Computed values

| compound | space group | case | theory | remark | result | experiment |
|---|---|---|---|---|---|---|
| Y2VSbO8 | I-4m2 | - | DFT-r2SCAN | - | formation energy per atom -2.9 eV per atom | - |
| Y2ZrN3 | P-3m1 | at 16 GPa | DFT-r2SCAN | - | lattice parameter a 3.289 angstrom; c-axis lattice parameter 8.134 angstrom; ρ_calc 6.780 g/cc; mean nearest-neighbour (NN) spacing 2.306 angstrom; smallest first-neighbour distance of yttrium 2.346 angstrom; d_max from Y to its first coordination shell 2.391 angstrom | - |
| La2Al2O2Se3S | Pmc2_1 | - | DFT-r2SCAN | - | formation energy per atom -2.4 eV per atom | - |
| AlSiP | P3m1 | -3% uniaxial strain along [0001] | PBEsol on HSE06 bands+SOC | - | μ_n (directional avg., T = 300 K) 489.9 cm²/Vs; electron mobility μ_e in the loading direction at T = 300 K 305.0 cm²/Vs; average μ_e perpendicular to the stress direction at T = 300 K 582.4 cm²/Vs | - |
| Pd4Pt4Ag | I4/mmm | - | DFT-r2SCAN | - | volume 15 A^3/atom | - |
| B1 magnesium telluride | - | +1.5% biaxial strain in the (111) plane | DFT-PBEsol | - | volume 26 A^3/atom | unstrained MgTe (P63mc): volume 33.00 Å³/atom (diffraction) |
| Sc2SeSCl2 | Pmm2 | - | PET-OMat-S+D3(BJ) (machine-learned potential) | - | highest Γ-point phonon frequency of the simulation cell 331.7 cm^-1; mixing enthalpy with respect to Pmmn ScSCl and Pmmn ScSeCl 9.283 meV atom⁻¹ | - |
| ordered Ba0.5Sr0.5Cl2 | R-3m | - | HSE12 | - | volume 31 A^3/atom | - |
| Zr2TaRu6Sn3 | Cmmm | - | PET-OMAD-S (machine-learned potential) | doubtful: the cell is unstable against strain in DFT | modulus of rigidity (Hill average) 83.77 GPa; E_VRH 220.5 GPa; ν_H 0.316; polycrystalline P-wave velocity 5.256 km s⁻¹; shear sound speed (polycrystalline) 2.725 km s⁻¹; elastic Debye temperature θ_D 358.4 K | - |
| Cd2Hg2SeTe3 | P3m1 | - | BEEF-vdW | - | formation energy per atom -0.2 eV per atom | - |
| InAlBSb3 | Cm | - | PET-OMAD-S (machine-learned potential) | - | elastic Debye temperature θ_D 250.8 K | - |
| ordered Hf0.5Ti0.5Au | P4mm | -0.75% biaxial strain in the (001) plane | HSE12 | - | calculated band gap E_g 0.0 eV | - |
| CuInTe2 (copper indium telluride) | Pmn2_1 | - | DFT-PBEsol | - | lowest zone-center optical phonon frequency (negative if imaginary) 38.15 cm^-1; mean phonon thermal conductivity κ_ph at a temperature of 300 K 5.393 W/(m·K); mean κ_lat of the monoisotopic crystal at T = 300 K 5.441 W/(m·K) | CuInTe2 (chalcopyrite, I-42d): thermal conductivity 4.9 W/(m K) (300 K) |
| Cs2TlGaCl6 | Fm-3m | - | DFT-PBEsol | - | calculated E_g (direct) 2.903 eV | - |
| ordered K2Se0.5Te0.5 | R-3m | - | HLE16 | - | CBM effective mass 0.44 mₑ | - |
| VNb4N5 | P-6m2 | - | WC | - | volume 10 A^3/atom | - |
| Cs4ZnAs2 | R-3m | - | DFT (LDA) | - | elastic tensor component C33 35.95 GPa; elastic tensor component C44 4.25 GPa; ν_H 0.331; polycrystalline P-wave velocity 2.434 km s⁻¹; shear sound speed (polycrystalline) 1.224 km s⁻¹; elastic Debye temperature θ_D 118.3 K | - |
| Zr3RuAl3Sn2 | P-62m | - | rev-vdW-DF2 | - | formation energy per atom -0.5 eV per atom | - |
| In2S3 (indium(III) sulfide) | R-3c | -3% biaxial strain in the (11-20) plane | PBEsol+D3 | - | lowest zone-center optical phonon frequency (negative if imaginary) 57.61 cm^-1 | - |
| VSbO5 | P4/nmm | - | PET-OMat-S+D3(BJ) (machine-learned potential) | - | lowest zone-center optical phonon frequency (negative if imaginary) -82.96 cm^-1 | - |
| BaRh | P6_3/mmc | - | optB86b-vdW | doubtful: it includes the strain energy of another functional's geometry | formation energy per atom -0.2 eV per atom | - |
| Cu5Au | C2/m | - | mTASK | - | electronic density of states near the Fermi level (within about 0.2 eV) 0.258 states/eV per atom | - |
| CdZn3S2Se2 | Cmm2 | - | DFT-r2SCAN | - | volume 23 A^3/atom | - |
| Hg2Zn2Se3Te | Cm | - | DFT-HSE06 | - | calculated band gap E_g 0.7 eV | - |